1. TaPt (P4/mmm), (101) surface, 18.4 Å film: DFT-PBEsol E_vac − EF 4.9 eV
2. Sr2Rh3PdGe4 (#115), neutral germanium vacancy defect (site 1 of 3), 30-atom cell, from the pure elements: DFT-r2SCAN E_f 1.5 eV
3. Ga4NP2Sb (Pmm2), Te substituting for Sb, 1 in 4: DFT-HSE06 electronic DOS in a window of about ±0.4 eV centered on the Fermi energy 0.105 states/eV per atom
4. Mg3Ir2CuIn3 (P-62m), (10-10) surface, 19.8 Å film: PET-MAD-S 1.6 (machine-learned potential) surface energy σ 1.4 J m⁻²
5. InGa4N5 (#44), phosphorus on the nitrogen site (next to 2 Ga and 2 In), 1 in 15: DFT-HSE06 calculated max. energy gap near EF 1.490 eV, calculated HOMO-LUMO gap 1.490 eV; vs experiment: InGa4N5 (alloy, P63mc): band gap = 2.58 eV (film, 51 nm, band-edge photoluminescence peak)
6. PdCu2Al (#216): PET-MAD-S 1.6 (machine-learned potential) mean atomic volume 13 Å^3/atom
7. Sr8Si3GeO16 (#1): sX-LDA (remark: doubtful: it includes the strain energy of another functional's geometry) alloy formation enthalpy from the P21/c parent compounds Sr2SiO4 and Sr2GeO4 3.259 meV atom⁻¹
8. Pt4GeSi (P4/mmm), neutral Si vacancy, 24-atom cell, from the pure elements: PET-MAD-S 1.6 (machine-learned potential) E_f 3.2 eV
9. Sr2FeAlO6 (#123), neutral strontium vacancy defect, 40-atom cell: TM electronic DOS in a window of about ±0.4 eV centered on the Fermi energy 0.393 states/eV per atom, spin polarization near the Fermi level -32.13 %, maximum spin magnetic moment on a single atom 2.393 μ_B
10. Mn4Co3Ni (I4/mmm), (100) surface, 4.0 Å film: DFT-HSE06 (remark: doubtful) E_vac − EF 3.9 eV
11. Sr2PdAl (#160), neutral palladium vacancy defect, 28-atom cell, from the pure elements: PET-OMat-S (machine-learned potential) E_f 2.3 eV
12. TiVW4N6 (#6): vdW-DF3-opt1 electronic DOS in a window of about ±0.4 eV centered on the Fermi energy 0.432 states/eV per atom
13. RuZn3, (100) surface slab, about 7 Å thick, with Li for the outermost Zn: DFT-r2SCAN (remark: doubtful) E_vac − EF 3.4 eV
14. Sn2Si5C2Ge5 (P1): r2SCAN+rVV10 electronic DOS in a window of about ±0.4 eV centered on the Fermi energy 0.103 states/eV per atom
15. delta-LiAlO2, cadmium on the aluminum site, 1 in 10: DFT-r2SCAN total spin moment per cell 1 μ_B, maximum spin magnetic moment on a single atom 0.223 μ_B
16. HfTi2C3 (I4/mmm): BEEF-vdW (remark: doubtful: it includes the strain energy of another functional's geometry) ΔHf -0.9 eV atom⁻¹
17. PdAuAg4 (C2/m), (010) surface, 4.1 Å film: DFT-PBEsol (remark: doubtful) electronic DOS in a window of about ±0.2 eV centered on the Fermi energy 0.305 states/eV per atom
18. NiSn2(010) (#62), 4.0 Å film: DFT-HSE06 E_vac − EF 4.6 eV
19. Tl3TeO3F3 (R3), Cd substituting for Tl (next to 3 F and 3 O), 1 in 9: WC calculated max. energy gap near EF 0.718 eV, calculated HOMO-LUMO gap 0.290 eV
20. SrPbSe2(11-20) (#166), 6.5 Å film: MS0 calculated lowest direct band-gap energy E_dir 0.595 eV
21. Mn6Co5Ni (Immm), (001) surface, 12.0 Å film: HISS magnetic moment 2.7 μB per atom
22. TiWSi (#62): DFT-HSE06 electronic DOS in a window of about ±0.4 eV centered on the Fermi energy 0.352 states/eV per atom
23. NpH2 (Fm-3m): DFT-r2SCAN (remark: not the ground state) mean atomic volume 12 Å^3/atom
24. Sc5Co4Cu(110) (#123), 8.7 Å film: optB88-vdW (remark: doubtful: it includes the strain energy of another functional's geometry) surface energy σ 1.9 J m⁻²
25. Ga5AlP3Sb3 (#25), neutral aluminum on the phosphorus site (site 3 of 3), 24-atom cell, from the pure elements: DFT-PBEsol E_f 2.8 eV
26. Zr4CN3 (P4/mmm): DFT-PBEsol electronic DOS in a window of about ±0.2 eV centered on the Fermi energy 0.298 states/eV per atom
27. SrCa2Au3 (#123): HISS calculated Eg 0.0 eV
28. Si4CSn3 (Cm): DFT (LDA) (remark: doubtful) electronic DOS in a window of about ±0.4 eV centered on the Fermi energy 0.308 states/eV per atom
29. Au6Sn2Bi(001) (#15), 14.0 Å film: vdW-DF2 (remark: doubtful: it includes the strain energy of another functional's geometry) surface energy σ 0.2 J m⁻²
30. La9In3C2 (#164), neutral interstitial indium, 28-atom cell: r2SCAN+SOC electronic DOS in a window of about ±0.4 eV centered on the Fermi energy 0.752 states/eV per atom
31. CaY2SnN (#123): DFT-r2SCAN cell parameter a 4.792 Å, c lattice constant 4.841 Å
32. Cd2Zn5Te7 (#1), aluminum on the zinc site (site 2 of 5), 1 in 10: DFT (LDA) (remark: doubtful: it includes the strain energy of another functional's geometry) substitution energy E_sub 1.0 eV